Formula & Space group & Case & Theory & Remark & Result & measured \\
\hline
TiPd & R-3m & - & DFT (r2SCAN) & - & crystallographic density Dx 8.159 g/cm3; mean nearest-neighbour distance 2.743 Å; unit-cell edge length a 2.883 Å; cell length c 13.08 Å; shortest Pd nearest-neighbor distance 2.743 Å & - \\
As2Te2ClI & P3m1 & - & PBE+D3(BJ) & doubtful & average high-frequency dielectric constant 15.28; long-wavelength refractive index n∞ averaged over polarisation directions 3.909 & - \\
Cu2FeSSe2 & P3m1 & ε = +2% along [11-20], all other strain components zero & PET-OMat-S (machine-learned potential) & - & strain energy Es 1.452 meV per atom; applied uniaxial stress (σ > 0 for tension) 1.842 GPa & - \\
Rh3Cu & Pmmm & - & DFT (PBE) & - & ΔEf 0.05 eV per atom & - \\
B2 MnZn & Pm-3m & ε_biax = -1.6% in the (001) plane & optB88-vdW & - & magnetic moment 0.00 Bohr magnetons per atom & - \\
Hf2TiSiO8 & I-4m2 & - & DFT (PBE) & - & average volume per atom 11.7 Å³/atom & - \\
ZnLa2P2Te & P-6m2 & ε_biax = +1.5% in the (0001) plane & PET-MAD-S 1.6 (machine-learned potential) & without LO-TO splitting & highest Γ-point phonon frequency 416 cm^-1 & - \\
WSSe & - & sheet & DFT-LDA & doubtful & ionization potential (IP) 5.54 eV & - \\
LaFe12Si6 & R-3m & - & DFT (PBE) & - & magnetic moment 1.03 Bohr magnetons per atom & - \\
ferroelectric LiNbO3 & - & ε_biax = +1.5% in the (11-20) plane & DFT (PBEsol) & - & average volume per atom 10.7 Å³/atom & unstrained LiNbO3 (R3c): volume 10.63 Å³/atom (293 K, diffraction) \\
Cs3Bi2 & C2/c & - & DFT (PBEsol) & - & N(E) within ~0.2 eV of EF 1.165 states/eV per atom & - \\
La2MnTi3O10 & I-4m2 & - & SevenNet-0 (machine-learned potential) & without LO-TO splitting & highest Γ-point phonon frequency 758 cm^-1 & - \\
FeSe & Cmme & - & rev-vdW-DF2 & - & average volume per atom 18.3 Å³/atom & FeSe (P4/nmm): volume 19.68 Å³/atom (293 K, diffraction) \\
Y2AlGaN4 & R3m & - & DFT (PBEsol) & - & average volume per atom 11.6 Å³/atom & - \\
CaGa6 & Pm-3m & - & DFT (PBEsol) & - & average volume per atom 29.3 Å³/atom & - \\
L12 FePt3 & Pm-3m & - & DFT (r2SCAN) & not the ground state; doubtful: it includes the strain energy of another functional's geometry & ΔEf -0.29 eV per atom & formation enthalpy -82.6 kJ/mol (give or take 0.024) \\
Cs2MoNaF6 & Fm-3m & - & PET-OMat-S (machine-learned potential) & - & frequency of the lowest Γ-point optical mode (negative values denote imaginary frequencies) 67.02 cm^-1 & - \\
In3GaN4 & Cc & - & DFT (PBEsol) & doubtful: it relaxed to a cell whose proportions differ from the given one's by over 8% & total energy with respect to the Cm configuration with 42% unlike-atom pairs -7.123 meV per atom & - \\
RuPtRh2Al8 & C2/m & - & PET-OMat-S (machine-learned potential) & - & G_VRH 63.99 GPa; VRH Young's modulus 164.6 GPa & - \\
ZnGeN2 & P-6m2 & on the lattice of ZnSiN2 & PBE+D3(BJ) & - & N(E) within ~0.2 eV of EF 0.376 states/eV per atom & - \\
GeSiS4 & I-4 & +2.4% uniaxial deformation along [110] & WC & - & strain energy Es 0.716 meV per atom; applied uniaxial stress (σ > 0 for tension) 0.425 GPa & - \\
CdZnF4 & Cmmm & - & PET-MAD-S 1.6 (machine-learned potential) & - & average volume per atom 13.3 Å³/atom & - \\
TiPtSi & F-43m & - & DFT (PBE) & - & theoretical bandgap energy 0.88 eV & - \\
B31 NiSi & - & (001) plane strained biaxially by +2%, remaining dimensions unchanged & DFT (PBE) & - & mean nearest-neighbour distance 2.311 Å; smallest first-neighbour distance of nickel 2.311 Å; maximum first-shell Ni–neighbour separation r_max 2.738 Å & - \\
HfZrSe2Te2 & Pm & -0.8% uniaxial strain along [001] & DFT-LDA & - & N(E) within ~0.2 eV of EF 0.222 states/eV per atom; strain energy Es 0.566 meV per atom; applied uniaxial stress (σ > 0 for tension) -0.747 GPa & - \\
MgPbO3 & R3c & - & DFT (PBE) & - & single-crystal elastic constant C33 177.6 GPa; single-crystal elastic constant C44 63.80 GPa; ν (Hill average) 0.268; polycrystalline longitudinal elastic wave velocity vl 5.248 km s⁻¹; vt (polycrystal) 2.955 km s⁻¹; elastic Debye temperature θD 421.2 K & - \\
Sn2HfTiO6 & Fm-3m & - & MACE-MPA-0 (machine-learned potential) & - & average volume per atom 13.2 Å³/atom & - \\
BiMn2VO7 & Cm & ε_biax = -2% in the (001) plane & LAK & doubtful & directionally averaged hole effective mass (harmonic mean) 1.155 m_0 & - \\
ZnMn2O4 & Fddd & - & PBE+U & - & unit-cell edge length a 8.179 Å; unit-cell parameter b 8.246 Å; cell length c 9.383 Å & - \\
Fe3Co4Ni2Sn3 & P-3m1 & - & PET-OMat-S (machine-learned potential) & - & single-crystal elastic constant C44 23.04 GPa; ν (Hill average) 0.424; polycrystalline longitudinal elastic wave velocity vl 4.467 km s⁻¹; vt (polycrystal) 1.622 km s⁻¹; elastic Debye temperature θD 230.5 K & - \\
InScSTe2 & - & atomically thin sheet, under an in-plane biaxial strain of -2% & hybrid DFT (HSE06) & doubtful & ionization potential (IP) 5.00 eV & - \\
LiLaAg4Ge4 & P4mm & - & MACE-MPA-0 (machine-learned potential) & - & ΔEf -0.16 eV per atom & - \\